formula & symmetry & case & theory & result & measured \\
\hline
ScLaBiAlO6 & R3, rhombohedral & - & PBEsol & density 7.154 g/cm³; mean distance to the nearest neighbour 2.027 Å; lattice constant a 5.576 Å; lattice constant c 13.34 Å; mean distance from the Al site to its 6 nearest neighbours 1.916 Å & - \\
Sb2O3 & Fdd2, orthorhombic & constrained to the Au2O3 lattice & GLLB-SC & calculated smallest direct gap 1.642 eV & unstrained Sb2O3 (Pccn): band gap = 3.32 eV (powder, UV-Vis diffuse reflectance) \\
TaVO5 & Pm, monoclinic & pressure: 3 GPa & r²SCAN & hole mass (harmonic mean over directions) 1.900 m_e & - \\
IrPd2NiGe2 & P-4m2 & +1.2% uniaxial strain along [100] & PBEsol & volume 14.3 Å³ per atom & - \\